Simulation summary

PBE gives a sheet of Bi$_{2}$Sb$_{4}$Se$_{6}$Te$_{3}$ (-2.4% biaxial strain in its plane) an ionization potential (IP) of 5.47 eV. PBE+D3(BJ) gives CuGaS2 in P4/mmm a volume of 15.5 Å³/atom. When CuGaS2 (I-42d) is measured, the volume is 18.72 Å³/atom (diffraction). PBEsol predicts that Ga$_{4}$Al$_{4}$N$_{5}$P$_{3}$ in Pm (remark: doubtful: it includes the strain energy of another functional's geometry) has an enthalpy of formation of -0.56 eV atom⁻¹. LDA predicts that Ni$_{3}$Cu$_{3}$Sb$_{2}$ in Pmm2 has a mass density of 9.864 g/cm³, an avg. NN distance r$_{NN}$ of 2.548 Å, a lattice constant a of 4.233 Å, a lattice constant b of 5.317 Å, a unit-cell parameter c of 4.564 Å and an average Ni-site bond length (first coordination sphere) of 2.609 Å. PBEsol predicts that Cs$_{2}$LiGaCl$_{6}$ in Fm$\bar{3}$m has a mass density of 3.656 g/cm³, an avg. NN distance r$_{NN}$ of 2.645 Å, a lattice constant a of 10.03 Å and a mean Li-site bond distance (CN = 6) of 2.624 Å. LAK gives NiCu$_{2}$Al in Cmmm a density of states within about 0.2 eV of the Fermi energy of 0.497 states/eV per atom and a mean Fermi velocity ⟨v$_{F}$⟩ of 4.894 10⁵ m/s. PBE predicts that Pt$_{2}$Ni$_{2}$GeSi$_{3}$ in Pm (+2% biaxial strain in the (100) plane) has a lattice constant a of 5.358 Å, a lattice constant b of 3.572 Å, a unit-cell parameter c of 6.062 Å, a mass density of 9.512 g/cm³, an avg. NN distance r$_{NN}$ of 2.367 Å and a shortest center-to-vertex distance in the Pt coordination polyhedron of 2.373 Å. PBEsol predicts that Co$_{3}$Ni$_{4}$Cu$_{3}$ in P3m1 (+2% biaxial strain in the (0001) plane, other dimensions held) has a magnetic moment per atom of 0.70 μ_B/atom. LDA predicts that Al2PAs in R3m (+1.5% biaxial strain in the (0001) plane) has a strain-induced change in total energy of 5.223 meV per atom and an average in-plane stress (σ$_{xx}$ + σ$_{yy}$)/2 (tensile > 0) of 2.585 GPa. revTPSS predicts that IrPtSi$_{2}$ in P2$_{1}$/m has a density of states within about 0.2 eV of the Fermi energy of 0.133 states/eV per atom. r2SCAN predicts that GaSc$_{2}$AlN$_{4}$ in P2/m has a Debye temperature (elastic) of 808.6 K. PBE gives B2 ZrRu in Pm-3m a volume of 17.5 Å³/atom. Experimentally, it has a volume of 17.16 Å³/atom (diffraction). SevenNet-l3i5 (machine-learned potential) gives InGaBAs$_{3}$ in P3m1 a second-order elastic constant C$_{44}$ of 19.95 GPa. PBE predicts that AlV$_{3}$O$_{6}$ in R3 (+2.4% uniaxial strain along [0001], other dimensions held) has an avg. NN distance r$_{NN}$ of 1.952 Å, a shortest center-to-vertex distance in the Al coordination polyhedron of 1.888 Å and a distance from Al to its farthest first-shell neighbor of 2.027 Å. PBEsol gives PbGeCSi in Pm (+1.5% biaxial strain in the (001) plane, other dimensions held) (remark: doubtful) a density of states within about 0.2 eV of the Fermi energy of 0.222 states/eV per atom. HSE06@PBE gives GaAl$_{3}$PSbAs$_{2}$ in Amm2 (+3.6% biaxial strain in the (001) plane, other dimensions held) a computed direct band gap of 1.068 eV. rev-vdW-DF2 gives Sn4AsF4Cl in Cm (+2% biaxial strain in the (010) plane) a lattice constant a of 9.717 Å, a lattice constant b of 7.615 Å, a unit-cell parameter c of 5.920 Å, a mass density of 5.029 g/cm³, an avg. NN distance r$_{NN}$ of 2.334 Å and a shortest center-to-vertex distance in the Sn coordination polyhedron of 2.133 Å. MACE-MPA-0 (machine-learned potential) predicts that SrCaRu$_{2}$O$_{6}$ in Amm2 (+1.6% uniaxial strain along [001], other dimensions held) has a strain-induced change in total energy of 1.921 meV per atom and an applied uniaxial stress (σ > 0 for tension) of 3.173 GPa. HSE06@PBE gives AlB$_{2}$P$_{3}$ in P3m1 (-0.5% uniaxial strain along [0001]) a computed VBM–CBM gap of 1.01 eV. PET-MAD-S 1.6 (machine-learned potential) gives ordered Ge$_{0.875}$Si$_{0.125}$ in Pmm2 (-3% biaxial strain in the (100) plane) a minimum optical phonon frequency ω$_{min}$ at the Γ point (imaginary modes negative) of 76.17 cm⁻¹. PBE+rVV10L predicts that CdS in P6$_{3}$mc (on the lattice of CdSe) has a G$_{VRH}$ of 17.89 GPa, an E$_{Hill}$ of 44.56 GPa, a second-order elastic constant C$_{11}$ of 54.64 GPa, a second-order elastic constant C$_{12}$ of 19.27 GPa and a second-order elastic constant C$_{13}$ of 13.81 GPa. Measurements on unstrained CdS (greenockite, P63mc) find a C13 of 48 GPa (single crystal). Measurements on unstrained CdS (hexagonal, P63mc) find a shear modulus of 15 GPa (293 K, polycrystal average from single-crystal data), a Young's modulus of 42 GPa (293 K, polycrystal average from single-crystal data) and a C11 of 81.6 GPa (single crystal). Measurements on unstrained CdS (wurtzite, P63mc) find a C12 of 53.3 GPa. PBEsol predicts that a sheet of W$_{2}$MoS$_{5}$Se has a lattice constant a of 5.480 Å, a lattice constant b of 9.493 Å, an avg. NN distance r$_{NN}$ of 2.408 Å, a thickness d from the bottommost to the topmost atom of 3.287 Å, a shortest center-to-vertex distance in the S coordination polyhedron of 2.392 Å and a distance from S to its farthest first-shell neighbor of 2.401 Å. SevenNet-l3i5+D3(BJ) (machine-learned potential) gives ordered AlAs$_{0.75}$P$_{0.25}$ in P3m1 a K$_{0}$ of 79 GPa. PBE+U predicts that Eu$_{4}$Au$_{7}$Sn$_{9}$ in P$\bar{4}$m2 has a magnetic moment per atom of 0.00 μ_B/atom. PET-OMat-S+D3(BJ) (machine-learned potential) gives chalcopyrite LiInTe2 in I-42d (remark: without LO-TO splitting) a maximum zone-center phonon frequency (no LO-TO splitting) of 344 cm⁻¹. GFN1-xTB (tight binding) gives InGa$_{2}$Al$_{2}$P$_{5}$ in Cm a volume of 22.6 Å³/atom. PBEsol gives Zr$_{2}$CN in C2/m a volume of 12.4 Å³/atom. PBE predicts that Fe3MnNi2B6 in Amm2 has a magnetic moment per atom of 0.52 μ_B/atom. PBEsol gives ordered Hf$_{0.75}$Zr$_{0.25}$Se$_{2}$ in Amm2 (-0.5% biaxial strain in the (001) plane) a strain-induced change in total energy of 0.764 meV per atom and an average in-plane stress (σ$_{xx}$ + σ$_{yy}$)/2 (tensile > 0) of -1.061 GPa. r2SCAN+rVV10 gives Nb2W2Se7Te in Cm (+3% biaxial strain in the (100) plane) (remark: doubtful) a density of states within about 0.4 eV of the Fermi energy of 0.418 states/eV per atom. MS2 predicts that double perovskite Ba$_{2}$NiWO$_{6}$ (+6.75% shear strain between [110] and [001]) has a magnetic moment per atom of 0.20 μ_B/atom. LDA predicts that CdGeP$_{2}$ in R3m (-1.5% biaxial strain in the (0001) plane) has a computed VBM–CBM gap of 0.00 eV. Experiment gives unstrained CdGeP2 (chalcopyrite, I-42d) a band gap of 1.72 eV.